mBJ gives Ru2GeSi in P21 (+1.5% uniaxial strain along [100]) a theoretical bandgap energy of 0.15 eV. In the lab, unstrained RuSi0.5Ge0.5 (alloy, P213) shows a band gap of 0.2 eV (electrical transport).
LDA (VWN) predicts that trigonal S7SeW4 in P3m1, trigonal (under biaxial strain of +2.4% in the (0001) plane, other dimensions fixed) has a theoretical bandgap energy of 0.40 eV.
r2SCAN+rVV10 gives rhombohedral BiCa3O8P in R3m, rhombohedral a theoretical bandgap energy of 1.98 eV.
r2SCAN meta-GGA predicts that orthorhombic FeCoPdNi intermetallic in Pmmm, orthorhombic (-1.5% equibiaxial strain in (100)) has a theoretical bandgap energy of 0.00 eV.
HSE06@PBE predicts that tetragonal Ge2HfO8Sn in I-4, tetragonal has a theoretical bandgap energy of 4.21 eV.
B3LYP predicts that orthorhombic GeSi in Pmm2, orthorhombic (+1.5% equibiaxial strain in (001)) has a theoretical bandgap energy of 1.45 eV. Measurements on Si0.5Ge0.5 (alloy, amorphous) find an optical gap of 1.45 eV (film, hydrogenated a-Si,Ge:H, about 50 at.% Ge, glow discharge, Tauc plot).
HSE06@PBE gives cubic ClKO4 in F-43m, cubic (at 1.5 GPa) a theoretical bandgap energy of 7.17 eV. As measured, ClKO4 (Pnma) at ambient pressure has a band gap of 6.0 eV (approximate value).
DFT (PBE) predicts that tetragonal RhCuAl2 intermetallic in P4mm, tetragonal (+2% equibiaxial strain in (001)) has a theoretical bandgap energy of 0.00 eV.
DFT (PBEsol) gives MgCd2ZnO4 in Pm (+3.6% biaxial strain in the (001) plane, other dimensions held) a theoretical bandgap energy of 0.45 eV.
PBE+SOC predicts that tetragonal rubidium potassium chloride RbKCl2 in P4/mmm, tetragonal has a theoretical bandgap energy of 4.88 eV.
DFT (PBEsol) predicts that orthorhombic MnFeCo2Ni4 intermetallic in Pmm2, orthorhombic (shear strain of +4.5% between the [010] and [001] directions) has a theoretical bandgap energy of 0.00 eV.
GW (G0W0 from PBEsol) gives trigonal Ga4S2SeTe in P3m1, trigonal a theoretical bandgap energy of 1.08 eV.
DFT-LDA gives orthorhombic PtInPb intermetallic in Imma, orthorhombic a theoretical bandgap energy of 0.00 eV.
DFT (PBEsol) gives monoclinic aluminum indium nitride AlInN2 in P2/m, monoclinic (ordered P2/m structure with 67% unlike-atom pairs) a theoretical bandgap energy of 1.25 eV. In the lab, Al0.5In0.5N (alloy, wurtzite, P63mc) shows an optical gap of 2.56 eV (film, sputtered on sapphire, degenerate n-type 10^20-10^21 cm-3, Burstein-Moss shifted).
r2SCAN meta-GGA gives hexagonal BP (boron monophosphide) in P63/mmc, hexagonal (uniaxial strain ε = -1% along [1-100]) (remark: doubtful: so small a gap may close between the k-points) a theoretical bandgap energy of 0.05 eV. Experimentally, unstrained BP (F-43m) has a band gap of 2.0 eV (298 K).
HSE06@PBE predicts that monoclinic SbSI (antimony sulphoiodide) in P21/m, monoclinic (uniaxial strain ε = -1.5% along [100]) (remark: doubtful: the cells may differ in a second way, such as a distortion that only some of them made, so their differences needn't come from the stated change) has a theoretical bandgap energy of 1.95 eV. Experiment gives unstrained SbSI (phase not stated) a band gap of 2.0 eV (approximate value).
DFT (PBEsol) gives RuAl2Co in Fm-3m (at 15 GPa) a theoretical bandgap energy of 0.00 eV.
revTPSS predicts that RuCo3Si8 in R-3m (at 4 GPa) has a theoretical bandgap energy of 0.00 eV.
RPBE gives a sheet of TaMoO4 a theoretical bandgap energy of 0.00 eV.
PBE0@PBE predicts that tetragonal rubidium cesium magnesium fluoride RbCsMg2F6 in P4/mmm, tetragonal has a theoretical bandgap energy of 10.03 eV.
MS2 gives MgIn3 in P4/mmm (started as P4/mmm) a theoretical bandgap energy of 0.00 eV.
DFT (PBEsol) gives orthorhombic barium strontium zirconium oxide BaSrZr2O6 in Amm2, orthorhombic (+3% equibiaxial strain in (100)) a theoretical bandgap energy of 3.34 eV.
DFT-LDA predicts that NaCrO2 in C2/m has a theoretical bandgap energy of 1.01 eV.
r2SCAN meta-GGA predicts that tetragonal titanium niobium nitride Ti2NbN3 in I4/mmm, tetragonal (under biaxial strain of +2.25% in the (001) plane, other dimensions fixed) has a theoretical bandgap energy of 0.00 eV.